Within HSE06, a (001)-oriented ordered Ba0.75Sr0.25 surface [Cmcm] (10.3-Å-thick slab) is found to have a density of electronic states g(E) within roughly 0.2 eV on either side of the Fermi level of 0.998 states/eV per atom. Within r²SCAN+SOC, a neutral gold antisite on the ruthenium site in Nb6RuAu [Pm-3] (32-atom supercell) is found to have a density of electronic states g(E) within roughly 0.4 eV on either side of the Fermi level of 0.864 states/eV per atom. A neutral vacant fluorine site (site 3 of 3) in W2OF8 [C2/m] (33-atom simulation cell, with respect to the elemental phases) was studied in PET-MAD-S 1.6 (machine-learned potential) (remark: doubtful: it includes the strain energy of another functional's geometry), where its E_form equals 4.71 eV. Within PBEsol, SrMg2Ag [Cmcm] is found to have a Debye temperature derived from elastic moduli of 248.0 K. Silicon-site zinc in HfWSi [Pnma] (1 out of 8) was studied in HSE06, where its density of electronic states g(E) within roughly 0.4 eV on either side of the Fermi level equals 0.251 states/eV per atom. Aluminum-site gallium (site 2 of 7) in ordered In0.125Al0.875As [R3m] (1 out of 21) was studied in HSE06 (remark: doubtful: it includes the strain energy of another functional's geometry), where its substitution energy E_sub equals 0.36 eV. When As2Se3 (C2/m) is measured, a = 13.37, b = 3.73, c = 9.31 Å (powder, diffraction, on the paper's own axes). As2Se3 [C2/m] was studied in r²SCAN+rVV10, where its a-axis lattice constant equals 13.68 Å, its lattice constant b equals 3.732 Å and its lattice constant c equals 9.501 Å. Within BEEF-vdW, Sc3CoZn2 [P4/mmm] is found to have a density of electronic states g(E) within roughly 0.2 eV on either side of the Fermi level of 0.718 states/eV per atom, a degree of spin polarisation around EF of 3.75 % and a largest local spin magnetic moment μ_spin of 0.777 μB. Within r²SCAN+D3(BJ), the (0001) surface of Li2ZnSi [P63/mmc] (4.1 Å film) (remark: doubtful: it includes the strain energy of another functional's geometry) is found to have a surface formation energy of 0.59 J/m². Within PBEsol, a neutral vacant oxygen site (site 4 of 4) in Sr4RuFe3O12 [P4/mmm] (40-atom simulation cell, with respect to the elemental phases) (remark: doubtful: the cells may be in different spin or electronic states, so their differences needn't come from the stated change) is found to have an E_form of 2.31 eV. Measurements on CdO (Fm-3m) find a mean surface energy of 0.5 J/m² (rough surface enthalpy from heat of dissolution of powder, heat of solution calorimetry). Within SevenNet-0 (machine-learned potential), a (001)-oriented B1 CdO surface (21.2-Å-thick slab) is found to have a surface formation energy of 0.51 J/m². Within HSE06, Ta5Nb2 [I4/mmm] is found to have a calculated bandgap of 0.00 eV. Within r2SCAN, a (11-20)-oriented YScCTe surface [P6_3mc] (5.5-Å-thick slab) is found to have an ionization potential (IP) of 4.20 eV. TlFeBr3 [Pnma] was studied in TM, where its magnetic moment equals 0.80 μB/atom. FePtPdNi [I-4m2] was studied in PET-OMat-S (machine-learned potential), where its formation enthalpy equals -0.15 eV atom⁻¹. Within r2SCAN, a (110) film of La2AsSb (about 9 Å thick ({100} on the underlying cubic axes), with Lu for the outermost La) is found to have a work function of 4.43 eV. TaW2Sn [Ama2] was studied in r2SCAN, where its density of electronic states g(E) within roughly 0.4 eV on either side of the Fermi level equals 0.417 states/eV per atom and its alloy formation enthalpy from the Pm-3n parent compounds W3Sn and Ta3Sn equals -76.05 meV per atom. The (001) surface of Co5Ni2 [C2/m] (5.4 Å film) was studied in HSE06, where its magnetic moment equals 1.67 μB/atom. Within HSE06, a (001)-oriented Zr3Zn2O surface [P4_132] (7.2-Å-thick slab) is found to have a density of electronic states g(E) within roughly 0.2 eV on either side of the Fermi level of 0.506 states/eV per atom. VSnO2 [R-3m] was studied in CHGNet 0.3.0 (machine-learned potential), where its min. optical phonon freq. at Γ (imag. as negative) equals -35.34 cm^-1. Within PET-OMAD-S (machine-learned potential), a (110)-oriented InGaNAs surface [Pmc2_1] (9.9-Å-thick slab) is found to have a surface formation energy of 0.66 J/m². CuAlSeTe [Cc] was studied in PET-OMat-S (machine-learned potential), where its formation enthalpy equals -0.47 eV atom⁻¹. a (001)-oriented MnCoPt2Ni2 surface [P2/m] (19.0-Å-thick slab) was studied in r2SCAN, where its work function equals 4.86 eV. Zr substituting for Ag in AgBC4N4 [P-43m] (1 in 4) was studied in r2SCAN, where its calculated largest gap near EF equals 2.792 eV.